According to PET-MAD-S 1.6 (machine-learned potential), InGa5P3Sb3 in P3m1 (remark: without LO-TO splitting) has a highest phonon wavenumber at q = 0 (without LO–TO splitting) of 362 1/cm. At the HSE06+D3 level, Ga2TeS in P-3m1, No. 164 (remark: without LO-TO splitting) shows a highest phonon wavenumber at q = 0 (without LO–TO splitting) of 319 1/cm. According to DFT-r2SCAN, InBSb2 in P-4m2 (remark: without LO-TO splitting) has a highest phonon wavenumber at q = 0 (without LO–TO splitting) of 502 1/cm. According to DFT-r2SCAN, SnPbGe4S2Te4 in Cm (+3% biaxial strain in the (001) plane) (remark: without LO-TO splitting) has a highest phonon wavenumber at q = 0 (without LO–TO splitting) of 224 1/cm. At the DFT-PBEsol level, Ga4AlP2As3 in R3m (-1.5% biaxial strain in the (0001) plane) (remark: without LO-TO splitting) shows a highest phonon wavenumber at q = 0 (without LO–TO splitting) of 429 1/cm. According to DFT-r2SCAN, CoPtF6 in R-3, No. 148 (ε_biax = -1.6% in the (10-10) plane) (remark: without LO-TO splitting) has a highest phonon wavenumber at q = 0 (without LO–TO splitting) of 567 1/cm. According to rVV10, In2SnF4 in I4/mmm, No. 139 (remark: without LO-TO splitting) has a highest phonon wavenumber at q = 0 (without LO–TO splitting) of 317 1/cm. At the DFT-PBEsol level, LuTaN2O in Pmc21 (on the lattice of LaTaN2O) (remark: without LO-TO splitting) shows a highest phonon wavenumber at q = 0 (without LO–TO splitting) of 904 1/cm. At the DFT-PBEsol level, Sn2SiGe5 in Cm (+3% biaxial strain in the (001) plane) (remark: without LO-TO splitting) shows a highest phonon wavenumber at q = 0 (without LO–TO splitting) of 351 1/cm. At the SevenNet-0 (machine-learned potential) level, Mo3Cr in Immm, No. 71 (ε_biax = -1% in the (001) plane) (remark: without LO-TO splitting) shows a highest phonon wavenumber at q = 0 (without LO–TO splitting) of 198 1/cm. At the PET-OMAD-S (machine-learned potential) level, MgHgBeS3 in Imm2, No. 44 (ε_biax = -3% in the (001) plane) (remark: without LO-TO splitting) shows a highest phonon wavenumber at q = 0 (without LO–TO splitting) of 558 1/cm. According to PET-OMat-S (machine-learned potential), BaCaBeSb2 in Cmc21, No. 36 (ε_biax = +0.8% in the (100) plane) (remark: without LO-TO splitting) has a highest phonon wavenumber at q = 0 (without LO–TO splitting) of 338 1/cm. At the HSE06+D3(BJ) level, TiSSe in P-3m1, No. 164 (remark: without LO-TO splitting) shows a highest phonon wavenumber at q = 0 (without LO–TO splitting) of 407 1/cm. At the PET-OMat-S (machine-learned potential) level, In6Al2Sb5As3 in Cm, No. 8 (remark: without LO-TO splitting) shows a highest phonon wavenumber at q = 0 (without LO–TO splitting) of 320 1/cm. At the DFT-r2SCAN level, β-NaFeO2-type ZnGeN2 (uniaxial strain ε = +2% along [100]) (remark: without LO-TO splitting) shows a highest phonon wavenumber at q = 0 (without LO–TO splitting) of 779 1/cm. In experiments on unstrained ZnGeN2 (Pna21), the highest zone-centre phonon is 785.9 cm⁻¹ (single crystal, polarized micro-Raman). According to PET-OMat-S (machine-learned potential), NbAlCo4 in F-43m (remark: without LO-TO splitting) has a highest phonon wavenumber at q = 0 (without LO–TO splitting) of 386 1/cm. At the MACE-MPA-0 (machine-learned potential) level, RuCo2Ni2 in R-3m, No. 166 (ε_biax = +1.6% in the (0001) plane) (remark: without LO-TO splitting) shows a highest phonon wavenumber at q = 0 (without LO–TO splitting) of 245 1/cm. According to HSE06+D3, Bi4Sb2Se3 in P-3m1 (remark: without LO-TO splitting) has a highest phonon wavenumber at q = 0 (without LO–TO splitting) of 162 1/cm. According to DFT-r2SCAN, HfCrPt4 in Pmmm, No. 47 (with the lattice vectors of HfMoPt4) (remark: doubtful; without LO-TO splitting) has a highest phonon wavenumber at q = 0 (without LO–TO splitting) of 196 1/cm. According to DFT-r2SCAN, BiNbO4 in C2/c, No. 15 (ε_biax = +1% in the (001) plane) (remark: without LO-TO splitting) has a highest phonon wavenumber at q = 0 (without LO–TO splitting) of 767 1/cm. Experimentally, unstrained BiNbO4 (Pnna) has a highest zone-centre phonon of 894 cm⁻¹ (powder, Raman scattering at room temperature). At the DFT-r2SCAN level, LaSi2NbO8 in I-4m2, No. 119 (remark: without LO-TO splitting) shows a highest phonon wavenumber at q = 0 (without LO–TO splitting) of 1051 1/cm. According to DFT-r2SCAN, Hg4CdSe4Te in Imm2, No. 44 (remark: without LO-TO splitting) has a highest phonon wavenumber at q = 0 (without LO–TO splitting) of 171 1/cm. According to DFT-PBEsol, Al2PSb in R3m, No. 160 (uniaxial strain ε = +2.25% along [0001]) (remark: without LO-TO splitting) has a highest phonon wavenumber at q = 0 (without LO–TO splitting) of 415 1/cm. At the DFT-PBEsol level, BeZn2CdTe4 in Pm, No. 6 (remark: without LO-TO splitting) shows a highest phonon wavenumber at q = 0 (without LO–TO splitting) of 438 1/cm.